DFT results

| Compound | Space group | Theory | Remark | Volume [Å³/atom] | measured |
|---|---|---|---|---|---|
| Cd₄AsSe₂I | No. 121 | HSE06 | - | 31.3 | - |
| HgZn₄S₄Se | No. 44 | r²SCAN | - | 21.4 | - |
| wurtzite CdTe | - | PET-OMAD-S (machine-learned potential) | - | 34.3 | CdTe (F-43m): volume = 34.01 Å³/atom (diffraction) |
| CsK2Au3C6 | C2/m | GAM | - | 27.0 | - |
| PtAg₂Cu₃ | No. 160 | PBEsol | - | 13.9 | - |
| Ba12Al2Zn | I4/m | HSE12s | - | 53.2 | - |
| SrSc₄Ni₅ | No. 123 | PBEsol | - | 16.5 | - |
| YFeSi | No. 129 | r²SCAN | - | 17.6 | - |
| Ga₂Al₃As₅ | No. 8 | PBEsol | - | 22.8 | - |
| Y5CS5 | C2/m | PET-OMat-S (machine-learned potential) | - | 22.1 | - |
| Y₂ScGa₃O₉ | No. 173 | MACE-MPA-0 (machine-learned potential) | - | 12.2 | - |
| CaIrB | No. 12 | r²SCAN | - | 17.9 | - |
| LuTaO4 | C2/m | HSE06 | - | 14.8 | LuTaO4 (P2/c): volume = 11.92 Å³/atom (diffraction) |
| AgCu₂ | No. 139 | MACE-MPA-0 (machine-learned potential) | - | 14.1 | - |
| MgHgPbGeAs4 | C2 | GAM | - | 29.7 | - |
| Sr₂FeAuO₆ | No. 148 | PBEsol | not the ground state; doubtful | 12.0 | - |
| GaAl₂As₂Sb | No. 44 | PET-OMat-S (machine-learned potential) | - | 25.6 | - |
| ZnIn2GeN4 | I-42m | PET-OMAD-S (machine-learned potential) | - | 13.3 | - |
| Sn₂BiSbSe₆ | No. 146 | optB88-vdW | - | 30.1 | - |
| Ti₃CoNi₃Zn | No. 8 | MACE-MPA-0 (machine-learned potential) | - | 13.1 | - |
| SnGeSb3O10 | C2 | r²SCAN | - | 12.7 | - |
| Mg₄CuIn | No. 15 | r²SCAN | - | 20.7 | - |
| Mn₂Pt₁₀AsP | No. 139 | PBEsol | - | 15.1 | - |
| RbAgH2Br4 | I222 | PBEsol | - | 27.1 | - |
| Cu₃AsTe₄ | No. 42 | PBEsol | - | 25.9 | - |
| Sb₂SSeTe | No. 8 | HSE06+D3 | - | 28.3 | - |
| Mg₂Cd₄SeS₄Te | No. 8 | r²SCAN | - | 26.6 | - |
| SiN2 | Pa-3 | rSCAN | - | 7.3 | - |
| RbGeO₆I | No. 149 | HSE06 | - | 15.7 | - |
| LaIrZn | No. 62 | r²SCAN | - | 20.7 | - |
| Zr₆SiSb₂ | No. 189 | PET-MAD-S 1.6 (machine-learned potential) | - | 21.9 | - |
| Mg₅ZnO₆ | No. 115 | PBEsol | - | 14.5 | - |